{"formula": "ScGaMgO4", "sg": "R3m", "xc": "MACE-MPA-0 (machine-learned potential)", "C44 [GPa]": 68.95, "Poisson's ratio νH in the Hill approximation": 0.318, "speed of sound (longitudinal, polycrystalline) [km s⁻¹]": 7.570, "transverse wave speed cT in a polycrystalline solid [km s⁻¹]": 3.911, "Debye temperature from elastic constants [K]": 575.8}
{"formula": "Hf4Nb2CN5", "sg": "#164", "xc": "MS2", "theoretical bandgap energy [eV]": 0.00}
{"formula": "CoPt", "sg": "#221", "case": "on the lattice of CoTi", "xc": "SCAN", "total magnetic moment per atom [μB/atom]": 1.19, "expt.": "unstrained CoPt (tetragonal, P4/mmm): saturation moment per atom 1.18 μB"}
{"formula": "MgZn3Bi2S", "sg": "#123", "xc": "DFT-LDA", "theoretical bandgap energy [eV]": 0.00}
{"formula": "TaZr2C2N", "sg": "#156", "xc": "PET-OMAD-S (machine-learned potential)", "remark": "without LO-TO splitting", "highest optical phonon frequency at Γ [cm⁻¹]": 623}
{"formula": "19H-SiC", "case": "+0.5% biaxial strain in the (10-10) plane", "xc": "r2SCAN meta-GGA", "mean atomic volume [A^3/atom]": 10.4, "expt.": "unstrained SiC (P3m1): volume 10.34 Å³/atom (diffraction)"}
{"formula": "ordered CoGe0.4Si0.6", "sg": "#12", "xc": "DFT-LDA", "remark": "doubtful: it includes the strain energy of another functional's geometry", "E_form [eV atom⁻¹]": -0.37}
{"formula": "Zr2TiSnS8", "sg": "#15", "xc": "r2SCAN+rVV10", "mh* (harmonic average over directions) [m_0]": 0.354}
{"formula": "WC-type MoN", "sg": "P-6m2", "xc": "PET-MAD-S 1.6 (machine-learned potential)", "lowest optical phonon frequency at Γ (imaginary shown as negative) [cm⁻¹]": 301.4}
{"formula": "ZnFeGaO4", "sg": "Imma", "xc": "r2SCAN meta-GGA", "total magnetic moment per atom [μB/atom]": 0.00}
{"formula": "ordered Cd0.5Hg0.5Te", "sg": "#156", "xc": "DFT (PBEsol)", "mean atomic volume [A^3/atom]": 34.5}
{"formula": "VNbO4", "sg": "#65", "case": "+2% biaxial strain in the (010) plane", "xc": "SevenNet-l3i5 (machine-learned potential)", "mean atomic volume [A^3/atom]": 11.9}
{"formula": "Rb2CaH2Cl2", "sg": "#123", "xc": "PBE+D3(BJ)", "mean atomic volume [A^3/atom]": 27.5}
{"formula": "HfZrCoP", "sg": "#11", "case": "-2.25% uniaxial strain along [100], other dimensions held", "xc": "DFT (PBE)", "theoretical bandgap energy [eV]": 0.00}
{"formula": "Al5InN6", "sg": "#157", "case": "+3% biaxial strain in the (0001) plane, other dimensions held", "xc": "HSE06 hybrid DFT", "theoretical bandgap energy [eV]": 3.65}
{"formula": "Au5Bi", "sg": "#155", "xc": "DFT (PBE)", "mean atomic volume [A^3/atom]": 20.1}
{"formula": "BiSbSe3", "sg": "#8", "xc": "r2SCAN+D3(BJ)", "theoretical lowest direct band-gap energy E_dir [eV]": 0.373}
{"formula": "In3GaN2As2", "sg": "P3m1", "xc": "DFT (PBEsol)", "density [g cm⁻³]": 6.141, "average nearest-neighbor distance [Å]": 2.264, "unit-cell edge length a [Å]": 3.816, "c lattice constant [Å]": 12.69, "average distance from the N site to its 4 nearest neighbors [Å]": 2.243}
{"formula": "Li8RhO6", "sg": "#185", "xc": "MACE-MPA-0 (machine-learned potential)", "mean atomic volume [A^3/atom]": 9.8}
{"formula": "NbW2MoS5Te3", "sg": "#6", "case": "-3% biaxial strain in the (001) plane, other dimensions held", "xc": "rev-vdW-DF2", "density of states within about 0.4 eV of the Fermi energy [states/eV per atom]": 0.359, "elastic strain energy [meV atom⁻¹]": 24.14, "average of the two in-plane principal stresses (tension taken as positive) [GPa]": -6.625}
{"formula": "fcc Ru", "xc": "r2SCAN meta-GGA", "mean atomic volume [A^3/atom]": 13.6, "expt.": "Ru (P63/mmc): volume 13.57 Å³/atom (diffraction)"}
{"formula": "K2TaSbO6", "sg": "Fm-3m", "xc": "r2SCAN meta-GGA", "theoretical bandgap energy [eV]": 3.24}
{"formula": "ordered Ta0.25Nb0.75N", "sg": "#25", "xc": "DFT (PBE)", "remark": "doubtful", "mh* (harmonic average over directions) [m_0]": 0.858}
{"formula": "In3GaP4", "sg": "R3m", "case": "+1% uniaxial strain along [0001]", "xc": "GFN1-xTB (tight binding)", "mean atomic volume [A^3/atom]": 25.4}
{"formula": "Ca2Tl3VO6", "sg": "#70", "xc": "r2SCAN meta-GGA", "total magnetic moment per atom [μB/atom]": 0.00}
{"formula": "ordered GaTe0.5Se0.25S0.25", "sg": "#156", "xc": "PBE+D3(BJ)", "remark": "without LO-TO splitting", "highest optical phonon frequency at Γ [cm⁻¹]": 295}
{"formula": "tetragonal BaTiO3", "sg": "#99", "case": "+1.8% shear strain between [110] and [001]", "xc": "DFT (PBEsol)", "remark": "doubtful: the cells may differ in a second way, such as a distortion that only some of them made, so their differences needn't come from the stated change", "elastic strain energy [meV atom⁻¹]": 0.388, "σ_shear [GPa]": 1.609}
{"formula": "Ga8Te3Se3S2", "sg": "Cm", "xc": "PBE+D3(BJ)", "mh* (harmonic average over directions) [m_0]": 0.227}
{"formula": "Rb2CsScF6", "sg": "#87", "case": "-1.2% biaxial strain in the (110) plane", "xc": "DFT-LDA", "theoretical bandgap energy [eV]": 5.79}
{"formula": "Ge2SiN4", "sg": "#9", "case": "-1.5% biaxial strain in the (010) plane", "xc": "DFT (PBEsol)", "mean atomic volume [A^3/atom]": 10.6}
{"formula": "rhombohedral Al4C3", "sg": "#166", "case": "+3% biaxial strain in the (0001) plane", "xc": "HSE06 hybrid DFT", "theoretical lowest direct band-gap energy E_dir [eV]": 2.756}
{"formula": "ordered Sc1.5In0.5BN3", "sg": "#5", "xc": "HSE06 hybrid DFT", "theoretical bandgap energy [eV]": 1.64}